DFT results

With MS2, we obtain for YSc$_{3}$AlN$_{5}$ in Cm, monoclinic a hole effective mass m$_{h}$* harmonically averaged over directions of 0.445 m_e. With SCAN, we obtain for VNbC in P2/m, monoclinic (remark: doubtful: it includes the strain energy of another functional's geometry) a formation enthalpy of -0.54 eV per atom. With PBEsol, we obtain for HfTiO$_{4}$ in P2$_{1}$, monoclinic (uniaxially strained by +3% along [001]) a V/N of 10.6 Å³/atom. With PBE, we obtain for In$_{3}$PAsSb in Imm2, orthorhombic ((001) in-plane biaxial strain of +0.75%) a longest As bond length in the first coordination shell of 2.691 Å and an ε$_{⊥}$ (normal to the (001) plane) of -0.798 %. Calculations on a sheet of VWS2Se2 with PBEsol yield a density of electronic states g(E) within roughly 0.2 eV on either side of the Fermi level of 0.594 states/eV per atom. With PBEsol, we obtain for Ta$_{2}$W$_{3}$VC$_{6}$ in Cm, monoclinic a formation enthalpy of -0.20 eV per atom. Calculations on Na$_{2}$TaSbO$_{6}$ in R-3, rhombohedral (under 9 GPa) with PBE yield a calculated minimum vertical band gap of 3.387 eV. Calculations on Sc$_{2}$InGaN$_{4}$ in Cmmm, orthorhombic with WC yield a formation enthalpy of -0.98 eV per atom. Calculations on a sheet of TiSn2S6 with HSE06 yield an electron affinity of 5.50 eV. Calculations on Li$_{6}$CTe in P-6m2, hexagonal with PBE yield a frequency of the lowest Γ-point optical mode (negative values denote imaginary frequencies) of -149.7 cm^-1. Calculations on LiIn in Pm-3m (on the lattice of RhIn) with PBE yield a bulk modulus B$_{0}$ of 61 GPa. As measured, LiIn (β-brass type, Pm-3m) has a bulk modulus of 46 GPa (high-pressure phase, zero-pressure value from fit). Calculations on P in Cmce, orthorhombic ((010) in-plane biaxial strain of +2.4%) with optB86b-vdW yield a V/N of 19.9 Å³/atom. In the lab, unstrained P (Cmce) shows a volume of 19.03 Å³/atom (293 K, diffraction). Calculations on TiWN$_{2}$ in P4/mmm, tetragonal with WC (remark: doubtful) yield an average electron speed at the Fermi level of 6.479 10⁵ m/s. With PBE, we obtain for MoRuN$_{2}$ in Cmc2$_{1}$, orthorhombic ((001) in-plane biaxial strain of -2%) an a-axis lattice constant of 5.576 Å, a b of 9.560 Å, a cell length c of 5.899 Å, a density of 9.507 g cm⁻³, an average nearest-neighbor distance of 2.046 Å and a minimum first-shell distance around Mo of 2.058 Å. With MACE-MPA-0 (machine-learned potential), we obtain for TiW in Cmmm, orthorhombic a V/N of 16.1 Å³/atom. Calculations on AlNbO4 in P-4m2 with LDA (remark: doubtful) yield a frequency of the lowest Γ-point optical mode (negative values denote imaginary frequencies) of -51.33 cm^-1. Calculations on Ti$_{3}$W$_{2}$VN$_{6}$ in Amm2, orthorhombic with rev-vdW-DF2 yield a density of electronic states g(E) within roughly 0.4 eV on either side of the Fermi level of 0.407 states/eV per atom. Calculations on In$_{3}$P$_{2}$As in I-4m2, tetragonal with GFN1-xTB (tight binding) yield a frequency of the lowest Γ-point optical mode (negative values denote imaginary frequencies) of 36.77 cm^-1. Calculations on TaWS3Te in P3m1 with optB88-vdW yield a V/N of 21.0 Å³/atom. Calculations on FePdB in Cm, monoclinic with PBE yield a total magnetic moment per atom of 0.79 Bohr magnetons per atom. Calculations on MnCoSb$_{2}$As$_{2}$ in Pm, monoclinic (under 4 GPa) with PBE yield an a-axis lattice constant of 5.518 Å, a b of 3.069 Å, a cell length c of 6.222 Å, a density of 7.993 g cm⁻³, an average nearest-neighbor distance of 2.425 Å and a minimum first-shell distance around Mn of 2.381 Å. With HSE06@PBE, we obtain for a two-dimensional structure of In$_{2}$SeS (remark: doubtful) an ionization potential (IP) of 6.79 eV. With bond-order (force field), we obtain for Cd2ZnTe3 in Cmc21 (+2% biaxial strain in the (010) plane, other dimensions held) a total energy per atom referenced to zero strain of 7.493 meV atom⁻¹ and a mean in-plane normal stress in the tension-positive convention of 1.810 GPa. Calculations on 15R-ZnS (uniaxially strained by -2.4% along [11-20]) with PBE yield a hole effective mass m$_{h}$* harmonically averaged over directions of 0.433 m_e, a total energy per atom referenced to zero strain of 3.188 meV atom⁻¹ and a uniaxial stress σ (positive in tension) of -2.055 GPa. Experiment gives unstrained ZnS (phase not stated) a hole mass of 0.59 m_e. With SCAN, we obtain for Sr2HfRuO6 (strontium hafnium ruthenium oxide) in I4/m a total magnetic moment per atom of 0.20 Bohr magnetons per atom. Calculations on TcN in P6$_{3}$/mmc, hexagonal with vdW-DF2 yield a V/N of 10.6 Å³/atom. Calculations on TiMg in P4/mmm with r2SCAN+rVV10 (remark: doubtful: it includes the strain energy of another functional's geometry) yield an energy relative to the CuPt-type phase of -42.97 meV atom⁻¹. With HSE06@PBE, we obtain for AuAsF$_{4}$ in Cmmm, orthorhombic (in the AuSbF$_{4}$ lattice) a calculated minimum vertical band gap of 2.265 eV. Calculations on Ag$_{2}$CdTl in Pmm2, orthorhombic (uniaxially strained by -3% along [100]) with PBE yield a V/N of 21.1 Å³/atom. Calculations on cubic perovskite KMgH$_{3}$ ((001) in-plane biaxial strain of +1.5%) with r2SCAN (remark: without LO-TO splitting) yield a highest phonon wavenumber at q = 0 (without LO–TO splitting) of 1249 cm^-1. Calculations on a two-dimensional structure of MgCl$_{2}$ with LAK yield a formation enthalpy of -2.18 eV per atom. Calculations on SrMnO$_{3}$ in C222$_{1}$, orthorhombic ((001) in-plane biaxial strain of -1.5%) with PBEsol (remark: not the ground state) yield a total magnetic moment per atom of 0.60 Bohr magnetons per atom.